Simulation summary

GGA-PBE run on Ni₄Pd (space group R3̄m) finished: ΔEf = 0.1 eV atom⁻¹
r²SCAN run on ordered TiSi₀.₇₅Ge₀.₂₅ (space group Fmmm) finished: ΔEf = -0.5 eV atom⁻¹
GGA-PBE run on Ba₄BiSb₃Zn₂ (space group Cm) finished: ΔEf = -0.8 eV atom⁻¹
GGA-PBE run on ordered Sn₀.₂Si₀.₈C (space group Cm) finished: ΔEf = 0.0 eV atom⁻¹
LDA run on β-silicon nitride (remark: doubtful: it includes the strain energy of another functional's geometry) finished: ΔEf = -1.4 eV atom⁻¹ [experiment: formation enthalpy = -828 kJ/mol (powder, 298.15 K, fluorine combustion calorimetry)]
PET-OMat-S (machine-learned potential) run on Al₅As₅InP (space group Cm) finished: ΔEf = -0.5 eV atom⁻¹
rev-vdW-DF2 run on WS2 (space group P63/mmc), sheet, 1 layer finished: ΔEf = -0.9 eV atom⁻¹
GGA-PBEsol run on ordered Hf₀.₅Zr₂.₅N₄ (space group R3̄m) (remark: doubtful) finished: ΔEf = -1.7 eV atom⁻¹
GGA-PBEsol run on N₈Si₃Zr₃ (space group R3̄m) finished: ΔEf = -1.1 eV atom⁻¹
vdW-DF-cx run on cobalt mononitride (space group F4̄3m) (remark: doubtful: it includes the strain energy of another functional's geometry) finished: ΔEf = -0.2 eV atom⁻¹
r²SCAN run on Fe3Pt3SbAs2 (space group P-62m) (remark: doubtful: it includes the strain energy of another functional's geometry) finished: ΔEf = 0.0 eV atom⁻¹
GGA-PBE run on K2TaNbO6 (space group Fm-3m) finished: ΔEf = -2.6 eV atom⁻¹
r²SCAN run on AgAsCa (space group P6̄2m) (remark: doubtful: it includes the strain energy of another functional's geometry) finished: ΔEf = -0.9 eV atom⁻¹
GGA-PBE run on AgAl₃TaTi (space group Amm2) finished: ΔEf = -0.2 eV atom⁻¹
SevenNet-l3i5+D3(BJ) (machine-learned potential) run on ordered Hf₀.₅Zr₀.₅NCl (space group R3m) finished: ΔEf = -2.0 eV atom⁻¹
SevenNet-0+D3(BJ) (machine-learned potential) run on rock-salt RbF (space group Fm-3m) finished: ΔEf = -2.7 eV atom⁻¹ [experiment: formation enthalpy = -549.3 kJ/mol (298 K)]
PET-MAD-S 1.6 (machine-learned potential) run on BiLi₂LuS₄ (space group C2/m) finished: ΔEf = -1.5 eV atom⁻¹
optB88-vdW run on C₃HfNZr₃ (space group Amm2) finished: ΔEf = -1.4 eV atom⁻¹
PET-MAD-S 1.6 (machine-learned potential) run on HfTaTiVSi8 (space group Cm) finished: ΔEf = -0.4 eV atom⁻¹
GGA-PBE run on O₆PbSrTi₂ (space group Fm3̄m) finished: ΔEf = -2.7 eV atom⁻¹
GGA-PBEsol run on potassium hexafluoropalladate(IV) (space group Fm3̄m) finished: ΔEf = -2.1 eV atom⁻¹ [experiment: K2PdF6 (phase not stated): formation enthalpy = -2040 kJ/mol (298 K)]
GGA-PBEsol run on CoRuSi₄ (space group C2/m) finished: ΔEf = -0.5 eV atom⁻¹
PET-OMat-S (machine-learned potential) run on ordered HfZr₁.₅Ti₀.₅CN₂ (space group Amm2) finished: ΔEf = -1.5 eV atom⁻¹
MACE-MPA-0 (machine-learned potential) run on ordered Mg₀.₅Zn₀.₅SiN₂ (space group Pc) finished: ΔEf = -1.1 eV atom⁻¹